According to optB88-vdW, wurtzite ZnO (uniaxial strain ε = -1% along [1-100]) (remark: without LO-TO splitting) has a highest-frequency Γ mode without LO–TO splitting of 553 1/cm. In the lab, unstrained ZnO (P63mc) shows a highest zone-centre phonon of 551.7 cm⁻¹ (single crystal, 10 K, inelastic neutron scattering).